1. rhombohedral TlInF6 in R-3, in the unit cell of BiInF6: DFT-PBEsol (remark: doubtful: two programs disagree under PBEsol) isotropic Poisson ratio (VRH) 0.013, v_L (polycrystal) 2.616 km/s
2. rock-salt LaN in Fm-3m: DFT (r2SCAN) isotropic Poisson ratio (VRH) 0.269, v_L (polycrystal) 5.775 km/s, shear sound speed (polycrystalline) 3.247 km/s, Debye characteristic temperature from elastic data 405.6 K [experimental value: Debye temperature 300 K (calorimetric)]
3. Cs2LiBiCl6 in Fm-3m: DFT-PBEsol isotropic Poisson ratio (VRH) 0.281, v_L (polycrystal) 3.110 km/s, shear sound speed (polycrystalline) 1.717 km/s, Debye characteristic temperature from elastic data 185.7 K
4. cubic Ta7Ir in Pm-3: DFT-PBEsol isotropic Poisson ratio (VRH) 0.323, v_L (polycrystal) 4.542 km/s, shear sound speed (polycrystalline) 2.323 km/s, Debye characteristic temperature from elastic data 299.3 K
5. vacancy-ordered double perovskite Cs2TeI6: DFT (r2SCAN) isotropic Poisson ratio (VRH) 0.271, v_L (polycrystal) 1.981 km/s, shear sound speed (polycrystalline) 1.110 km/s, Debye characteristic temperature from elastic data 102.1 K
6. half-Heusler HfNiSn: BLYP isotropic Poisson ratio (VRH) 0.255, v_L (polycrystal) 4.738 km/s, shear sound speed (polycrystalline) 2.716 km/s, Debye characteristic temperature from elastic data 331.8 K [experimental value: Poisson's ratio 0.223 (half-Heusler, polycrystal, hot-pressed)]
7. monoclinic CaPbCu4O6 in P21/m: DFT-PBEsol isotropic Poisson ratio (VRH) 0.348, v_L (polycrystal) 3.943 km/s, shear sound speed (polycrystalline) 1.902 km/s, Debye characteristic temperature from elastic data 270.5 K
8. L21 ZrRu2Sn: DFT (r2SCAN) isotropic Poisson ratio (VRH) 0.269, v_L (polycrystal) 5.943 km/s, shear sound speed (polycrystalline) 3.342 km/s, Debye characteristic temperature from elastic data 433.2 K
9. cubic Li3BiO4 in I-43m: DFT-PBEsol isotropic Poisson ratio (VRH) 0.270, v_L (polycrystal) 4.979 km/s, shear sound speed (polycrystalline) 2.797 km/s, Debye characteristic temperature from elastic data 426.8 K
10. Hf4GaS8 in F-43m, on the lattice of Ti4GaS8: DFT-PBEsol isotropic Poisson ratio (VRH) 0.376, v_L (polycrystal) 4.693 km/s, shear sound speed (polycrystalline) 2.089 km/s, Debye characteristic temperature from elastic data 266.2 K
11. cubic AuSbAs in P213: DFT (r2SCAN) isotropic Poisson ratio (VRH) 0.346, v_L (polycrystal) 3.709 km/s, shear sound speed (polycrystalline) 1.797 km/s, Debye characteristic temperature from elastic data 212.0 K
12. cubic V6SnPb in Pm-3, in the unit cell of V6AlSn: hybrid DFT (HSE06) isotropic Poisson ratio (VRH) 0.424
13. B2 CoAl in Pm-3m: DFT-PBEsol isotropic Poisson ratio (VRH) 0.246, v_L (polycrystal) 7.481 km/s, shear sound speed (polycrystalline) 4.343 km/s, Debye characteristic temperature from elastic data 641.0 K [experimental value: Debye temperature 630 K (calorimetric, adiabatic low-temperature calorimetry)]
14. AgNi2IO6 in R3: DFT-PBEsol (remark: not the ground state) isotropic Poisson ratio (VRH) 0.390, v_L (polycrystal) 5.286 km/s, shear sound speed (polycrystalline) 2.243 km/s, Debye characteristic temperature from elastic data 335.9 K
15. cubic CrAu3 in Pm-3m: DFT-PBEsol isotropic Poisson ratio (VRH) 0.422, v_L (polycrystal) 3.445 km/s, shear sound speed (polycrystalline) 1.263 km/s, Debye characteristic temperature from elastic data 167.7 K
16. CaIn in Pm-3m, on the lattice of CaLi: hybrid DFT (HSE06) (remark: doubtful) isotropic Poisson ratio (VRH) 0.165
17. trigonal LaNiO6Br in P312: DFT (r2SCAN) (remark: not the ground state; doubtful: two programs disagree under PBEsol) isotropic Poisson ratio (VRH) 0.332, v_L (polycrystal) 6.233 km/s, shear sound speed (polycrystalline) 3.129 km/s, Debye characteristic temperature from elastic data 448.4 K
18. cubic perovskite BaNbO3 in Pm-3m, at p = 2 GPa: DFT (LDA) isotropic Poisson ratio (VRH) 0.274, v_L (polycrystal) 7.208 km/s, shear sound speed (polycrystalline) 4.024 km/s, Debye characteristic temperature from elastic data 564.7 K
19. Ge: DFT-PBEsol isotropic Poisson ratio (VRH) 0.212, empirical Vickers hardness estimate 7.249 GPa, v_L (polycrystal) 4.987 km/s, shear sound speed (polycrystalline) 3.015 km/s, Debye characteristic temperature from elastic data 349.7 K [experimental value: Poisson's ratio 0.28, Knoop hardness 7.65 GPa, longitudinal speed of sound 5.41 km/s, transverse speed of sound 3.1 km/s (293 K), Debye temperature 360 K (approximate value)]
20. Heusler TiFe2Sn in Fm-3m: DFT (r2SCAN) isotropic Poisson ratio (VRH) 0.243, v_L (polycrystal) 6.603 km/s, shear sound speed (polycrystalline) 3.849 km/s, Debye characteristic temperature from elastic data 534.2 K
21. cubic Kr in Fm-3m: rVV10 isotropic Poisson ratio (VRH) 0.286
22. cubic InCo4NiSe8 in F-43m: DFT (r2SCAN) isotropic Poisson ratio (VRH) 0.336, v_L (polycrystal) 4.667 km/s, shear sound speed (polycrystalline) 2.318 km/s, Debye characteristic temperature from elastic data 292.2 K
23. cubic Y4Ir7Ge6 in Im-3m: DFT (r2SCAN) isotropic Poisson ratio (VRH) 0.245, v_L (polycrystal) 5.055 km/s, shear sound speed (polycrystalline) 2.939 km/s, Debye characteristic temperature from elastic data 376.2 K
24. LiTiRhPb in F-43m: optB88-vdW isotropic Poisson ratio (VRH) 0.354, v_L (polycrystal) 4.183 km/s, shear sound speed (polycrystalline) 1.988 km/s, Debye characteristic temperature from elastic data 260.2 K
25. Cu3Au-type HfPt3: rev-vdW-DF2 isotropic Poisson ratio (VRH) 0.293, v_L (polycrystal) 4.537 km/s, shear sound speed (polycrystalline) 2.456 km/s, Debye characteristic temperature from elastic data 323.0 K
26. cubic perovskite LiTaO3: DFT (r2SCAN) isotropic Poisson ratio (VRH) 0.275, v_L (polycrystal) 7.520 km/s, shear sound speed (polycrystalline) 4.190 km/s, Debye characteristic temperature from elastic data 604.4 K [experimental value: LiTaO3 (R3c): longitudinal speed of sound 6.16 km/s; LiTaO3 (trigonal, R3c): Poisson's ratio 0.207 (298 K, Hill average of single-crystal elastic constants), transverse speed of sound 3.514 km/s (298 K, Hill average of single-crystal elastic constants), Debye temperature 527.6 K (298 K, from elastic constants, Hill average of measured adiabatic single-crystal elastic constants)]
27. cubic Rb2LiGaF6 in Fm-3m, in the unit cell of K2LiGaF6: DFT-PBEsol isotropic Poisson ratio (VRH) 0.303, v_L (polycrystal) 4.867 km/s, shear sound speed (polycrystalline) 2.588 km/s, Debye characteristic temperature from elastic data 370.8 K
28. cubic BaWSe3 in Pm-3m: DFT-PBEsol isotropic Poisson ratio (VRH) 0.348, v_L (polycrystal) 4.087 km/s, shear sound speed (polycrystalline) 1.976 km/s, Debye characteristic temperature from elastic data 227.0 K
29. Ir3CuN in Pm-3m: vdW-DF-C09 isotropic Poisson ratio (VRH) 0.355, v_L (polycrystal) 4.917 km/s, shear sound speed (polycrystalline) 2.333 km/s, Debye characteristic temperature from elastic data 332.3 K
30. Cs2KMoF6 in Fm-3m: DFT-PBEsol isotropic Poisson ratio (VRH) 0.306, v_L (polycrystal) 3.672 km/s, shear sound speed (polycrystalline) 1.941 km/s, Debye characteristic temperature from elastic data 241.4 K
31. cubic Rb3NiH6 in Fm-3m: N12 isotropic Poisson ratio (VRH) 0.288, v_L (polycrystal) 3.145 km/s, shear sound speed (polycrystalline) 1.716 km/s, Debye characteristic temperature from elastic data 225.4 K
32. zinc-blende GaN in F-43m: vdW-DF3-opt2 isotropic Poisson ratio (VRH) 0.259, empirical Vickers hardness estimate 15.58 GPa, v_L (polycrystal) 7.264 km/s, shear sound speed (polycrystalline) 4.143 km/s, Debye characteristic temperature from elastic data 606.2 K [experimental value: Knoop hardness 1830 kgf/mm² (zincblende); GaN (P63mc): Poisson's ratio 0.183 (298 K), longitudinal speed of sound 7.8 km/s (from the single-crystal elastic constants), transverse speed of sound 4.44 km/s (from the single-crystal elastic constants); GaN (wurtzite, P63mc): Debye temperature 600 K]